[DFT (PBE)] Co3 Ni3 Pt2 (Pm): mean density of states in a window of roughly ±0.2 eV centred on E_F = 1.108 states/eV per atom, spin polarization near the Fermi level = -70.60 %, maximum spin magnetic moment on a single atom = 1.880 μB
[DFT-LDA] Pt1 Se2 Te2 Ti1 (P-3m1), under 2 GPa: mean density of states in a window of roughly ±0.2 eV centred on E_F = 0.663 states/eV per atom, maximum spin magnetic moment on a single atom = 0.060 μB
[DFT-LDA] Ti4CN3 (Cmmm), +2% biaxial strain in the (001) plane, other dimensions held: mean density of states in a window of roughly ±0.2 eV centred on E_F = 0.355 states/eV per atom, strain energy E_s = 16.84 meV/atom, mean in-plane normal stress in the tension-positive convention = 13.96 GPa
[optB88-vdW] ordered Hf0.5Ti0.5Ge (Pmma), biaxially strained by +1.5% in the (001) plane: mean density of states in a window of roughly ±0.2 eV centred on E_F = 0.473 states/eV per atom, strain energy E_s = 6.230 meV/atom, mean in-plane normal stress in the tension-positive convention = 3.660 GPa
[SCAN] N5 Nb4 Zr1 (R-3m), under 6 GPa: mean density of states in a window of roughly ±0.2 eV centred on E_F = 0.403 states/eV per atom
[DFT (r2SCAN)] TaW2MoN4 (P3m1), +2.4% biaxial strain in the (0001) plane, other dimensions held: mean density of states in a window of roughly ±0.2 eV centred on E_F = 0.708 states/eV per atom
[DFT-LDA] ordered NaMg0.5Cd0.5 (P63/mmc), +3% [1-100] uniaxial strain: mean density of states in a window of roughly ±0.2 eV centred on E_F = 0.488 states/eV per atom, strain energy E_s = 1.802 meV/atom, σ (uniaxial, tension positive) = 0.700 GPa
[DFT (r2SCAN)] C3 N1 Ti4 (Pm-3m): mean density of states in a window of roughly ±0.2 eV centred on E_F = 0.199 states/eV per atom
[r²SCAN+D3(BJ)] Ga1 Hg1 S1 Se1 (R3m), at the lattice parameters of InGaSSe: mean density of states in a window of roughly ±0.2 eV centred on E_F = 0.594 states/eV per atom
[DFT (PBE)] WSiC2 (R3m): mean density of states in a window of roughly ±0.2 eV centred on E_F = 0.398 states/eV per atom, Fermi velocity averaged over the Fermi surface = 3.341 10⁵ m/s
[DFT (PBEsol)] VWO5 (I4mm), on the lattice of SnWO5: mean density of states in a window of roughly ±0.2 eV centred on E_F = 0.367 states/eV per atom, spin polarization near the Fermi level = 58.54 %, maximum spin magnetic moment on a single atom = 0.782 μB
[DFT (PBE)] As1 Ga1 Sn2 Y2 (Amm2), -0.8% [100] uniaxial strain: mean density of states in a window of roughly ±0.2 eV centred on E_F = 0.402 states/eV per atom, σ (uniaxial, tension positive) = -0.771 GPa
[DFT-LDA] B2 Y1 (P6/mmm), at the lattice parameters of MgB2: mean density of states in a window of roughly ±0.2 eV centred on E_F = 0.417 states/eV per atom, Fermi velocity averaged over the Fermi surface = 5.554 10⁵ m/s
[DFT (PBE)] C2 Nb3 W1 (Cm): mean density of states in a window of roughly ±0.2 eV centred on E_F = 0.402 states/eV per atom
[DFT (PBEsol)] NiPt (R-3m): mean density of states in a window of roughly ±0.2 eV centred on E_F = 1.428 states/eV per atom, Fermi velocity averaged over the Fermi surface = 3.410 10⁵ m/s, spin polarization near the Fermi level = -65.96 %, maximum spin magnetic moment on a single atom = 0.757 μB [measured: Ni0.5Pt0.5 (alloy, Fm-3m): ordered moment = 0.28 μB (for Ni, magnetic diffuse neutron scattering)]
[optB88-vdW] MoReS2Se2 (P-6m2), +3.6% biaxial strain in the (0001) plane: mean density of states in a window of roughly ±0.2 eV centred on E_F = 0.636 states/eV per atom